trigonal InAlNSb (#156) by DFT-PBEsol -> atomic volume 21.4 Å^3/atom
rhombohedral Cu$_2$MgWO$_6$ (#146) by PET-OMat-S (machine-learned potential) -> atomic volume 10.9 Å^3/atom
trigonal MoReSn$_2$S$_8$ (#156), (0001) in-plane biaxial strain of -1% by PBE+D3(BJ) -> atomic volume 19.3 Å^3/atom
berthierite (FeSb$_2$S$_4$), (001) in-plane biaxial strain of -2.4% by PET-OMAD-S (machine-learned potential) -> atomic volume 18.5 Å^3/atom; vs experiment: unstrained FeSb2S4 (Pnma): volume = 21.77 Å³/atom (diffraction)
orthorhombic zinc tin nitride (#29) by PET-OMAD-S (machine-learned potential) -> atomic volume 13.5 Å^3/atom
trigonal In$_2$GaP$_2$Bi (#156), (0001) in-plane biaxial strain of -1.5% by SevenNet-l3i5 (machine-learned potential) -> atomic volume 27.8 Å^3/atom
triclinic ordered Hf$_{0.25}$Zr$_{0.75}$O$_2$ (#1) by AM05 -> atomic volume 11.6 Å^3/atom
tetragonal palladium monoxide (#131) by DFT (r2SCAN) -> atomic volume 12.5 Å^3/atom; vs experiment: volume = 12.23 Å³/atom (diffraction)
double perovskite Ba2ScNbO6 (Fm-3m), +0.8% biaxial strain in the (001) plane by DFT-PBEsol -> atomic volume 13.9 Å^3/atom
tetragonal silver antimony ditelluride (#131) by DFT (r2SCAN) -> atomic volume 28.0 Å^3/atom; vs experiment: AgSbTe2 (P4/mmm): volume = 27.91 Å³/atom (293 K, diffraction)
monoclinic CaHgZnO$_3$ (#8), under an applied pressure of 8 GPa by PET-OMat-S (machine-learned potential) -> atomic volume 12.8 Å^3/atom
monoclinic Ni$_3$PtSi$_4$ (#6), uniaxial strain ε = -1.2% along [001] by DFT (r2SCAN) -> atomic volume 12.7 Å^3/atom
Ruddlesden-Popper distrontium titanate, (100) in-plane biaxial strain of -0.75% by DFT-PBEsol -> atomic volume 13.2 Å^3/atom; vs experiment: unstrained Sr2TiO4 (I4/mmm): volume = 13.58 Å³/atom (diffraction)
AgCuBr2 (R3m) by GFN1-xTB (tight binding) -> atomic volume 27.7 Å^3/atom
tetragonal Sr$_2$TiNbO$_6$ (#123), under an applied pressure of 4 GPa by MACE-MPA-0 (machine-learned potential) -> atomic volume 12.7 Å^3/atom
Bi2Te2S (R-3m), -0.8% biaxial strain in the (0001) plane by PBE+D3(BJ) -> atomic volume 30.2 Å^3/atom; vs experiment: unstrained Bi2Te2S (R-3m): volume = 32.29 Å³/atom (diffraction)
Hf2ZrSe6 (P-31m) by PBE+D3(BJ) -> atomic volume 24.3 Å^3/atom
rhombohedral TaSiC$_2$ (#160) by PET-OMAD-S (machine-learned potential) -> atomic volume 12.2 Å^3/atom
trigonal ordered Na$_{0.5}$Li$_{0.5}$S (#156) by PET-OMat-S (machine-learned potential) -> atomic volume 19.7 Å^3/atom
W2MoReS8 (P3m1), at 4 GPa by GFN1-xTB (tight binding) (remark: doubtful: it relaxed to a cell whose proportions differ from the given one's by over 8%) -> atomic volume 16.3 Å^3/atom
tetragonal ordered SrZr$_{0.5}$Ti$_{0.5}$O$_3$ (#87) by MACE-MPA-0 (machine-learned potential) -> atomic volume 13.3 Å^3/atom
rhombohedral Mo$_4$Te$_3$ (#166), (0001) in-plane biaxial strain of +0.8% by PET-OMAD-S (machine-learned potential) -> atomic volume 19.2 Å^3/atom
tetragonal Ni$_{11}$Ge$_2$Se$_4$ (#99), (001) in-plane biaxial strain of -2.4% by rev-vdW-DF2 -> atomic volume 13.5 Å^3/atom
orthorhombic HfTa$_2$W$_2$C$_5$ (#44) by SevenNet-l3i5 (machine-learned potential) -> atomic volume 11.2 Å^3/atom
trigonal Si$_2$CGe (#156) by PET-OMat-S (machine-learned potential) -> atomic volume 15.3 Å^3/atom
trigonal MoReS$_2$Se$_2$ (#156) by r²SCAN+rVV10 -> atomic volume 19.2 Å^3/atom
tetragonal Rb$_5$PI$_2$ (#123), under an applied pressure of 2 GPa by PBE+D3(BJ) -> atomic volume 45.4 Å^3/atom
Al2AsSb (P-4m2), -2% uniaxial strain along [100] by DFT (LDA) -> atomic volume 25.0 Å^3/atom
rhombohedral InCo$_3$BiS$_2$ (#166), (0001) in-plane biaxial strain of +3% by DFT-PBEsol -> atomic volume 16.3 Å^3/atom
monoclinic ordered Ga$_{1.5}$Al$_{0.5}$O$_3$ (#8), (001) in-plane biaxial strain of +1% by GFN1-xTB (tight binding) -> atomic volume 11.2 Å^3/atom
ScGe2TaO6 (Fm-3m) by DFT (r2SCAN) -> atomic volume 12.9 Å^3/atom
Na2La2V3O10 (I4/mmm) by PBE+U -> atomic volume 12.5 Å^3/atom